Simulation summary

crystal	space group	case	lab value	theory	remark	result
GaTe	-	2D form	-	r2SCAN meta-GGA	-	enthalpy of formation -0.44 eV atom⁻¹
Mo₂SSe₃	-	2D form, uniaxial strain εxx = -1.5%, x ∥ shortest lattice vector	-	DFT (PBEsol)	-	strain energy per atom 2.796 meV/atom; 2D uniaxial stress σ (positive in tension) -1.897 N/m
CoIr2NiSi4	Pm	-	-	DFT (PBE)	-	calculated density 9.524 g cm⁻³; average nearest-neighbor distance ⟨dNN⟩ 2.351 Å; unit cell dimension a 5.306 Å; b-axis lattice constant 3.318 Å; unit-cell edge length c 6.084 Å; β (conventional cell) 90.06 °
monoclinic NbW₂Si₆	No. 12	-	-	PET-MAD-S 1.6 (machine-learned potential)	-	mean atomic volume 13.7 Å³/atom
monoclinic In₃AuSn	No. 8	-	-	DFT (PBEsol)	-	enthalpy of formation -0.06 eV atom⁻¹
Al5B2N7	R3m	-	-	PET-OMat-S (machine-learned potential)	-	shear modulus (VRH average) 100.5 GPa; Young's modulus E in the Hill approximation 260.7 GPa; c11 326.1 GPa; c12 190.5 GPa; c13 90.04 GPa; c33 538.6 GPa
monoclinic SiO₂	No. 15	uniaxial [010] strain of -4.5%	unstrained SiO2 (C2/c): volume = 17.22 Å³/atom (diffraction)	DFT (PBEsol)	-	mean atomic volume 14.2 Å³/atom
orthorhombic SrFe₂O₃	No. 65	-	-	CHGNet 0.3.0 (machine-learned potential)	doubtful: it relaxed to a cell whose proportions differ from the given one's by over 8%; without LO-TO splitting	highest Γ-point phonon frequency 519 cm⁻¹
CdCl2	-	sheet	-	r2SCAN meta-GGA	-	E_vac − E_CBM 3.74 eV
tetragonal InAgO	No. 93	-	-	r2SCAN meta-GGA	-	mean atomic volume 20.4 Å³/atom
hexagonal AlVN₂H	No. 187	-	-	DFT (PBEsol)	-	mean atomic volume 8.8 Å³/atom
rock-salt HfN	-	-	C44 = 150 GPa (295 K, neutron scattering), Poisson's ratio = 0.25 (cubic), Debye temperature = 291 K (NaCl type, 298 K, diffraction, X-ray Debye-Waller factors)	RPBE	-	c44 116.2 GPa; Poisson's ratio (Hill) 0.260; vL (polycrystal) 5.888 km s⁻¹; transverse acoustic velocity vT in polycrystalline form 3.355 km s⁻¹; θD from the mean sound velocity 484.7 K
tetragonal RbKCl₂	No. 123	uniaxial [001] strain of -2.4%	-	PBE0	-	calculated minimum direct band gap 6.995 eV
MgV2O6	C2/m	at 4 GPa	-	HSE03	-	calculated E_gap 3.60 eV
chalcopyrite CuAlS₂	-	-	band gap = 3.5 eV (optical absorption and thermoreflectance)	DFT (PBE)	-	calculated minimum direct band gap 1.675 eV
rhombohedral PbSnPBi	No. 160	-	-	DFT (PBE)	-	mean atomic volume 34.9 Å³/atom
trigonal Hf₂TiNb₃N₆	No. 156	uniaxial [112̄0] strain of +1.5%	-	DFT-LDA	-	avg. transverse strain εT -0.466 %
monoclinic TaSbO₅	No. 6	-	-	PET-OMat-S (machine-learned potential)	-	bulk elastic modulus 176 GPa
IrRuCl₆	-	2D form, uniaxial strain εxx = +2%, x ∥ shortest lattice vector	-	HSE06 hybrid DFT	-	max. atomic spin moment ms 0.870 Bohr magnetons
rhombohedral TaNb₃Co₈	No. 160	+1% (0001) biaxial strain	-	DFT (PBE)	-	mean atomic volume 12.8 Å³/atom
monoclinic HfTaNbSi₆	No. 3	-	-	PW91	-	D(E) averaged from about 0.2 eV below to about 0.2 eV above EF 0.220 states/eV per atom
AuRuV2O7	C2	-	-	DFT (PBE)	-	magnetization M 0.09 μB/atom
γ-CuI	F-43m	+2% biaxial strain in the (111) plane	unstrained CuI (γ, F-43m): band gap = 3.1 eV (direct)	GFN1-xTB (tight binding)	-	calculated E_gap 2.61 eV
orthorhombic AuScF₄	No. 65	-	-	r2SCAN meta-GGA	doubtful: it includes the strain energy of another functional's geometry	enthalpy of formation -2.83 eV atom⁻¹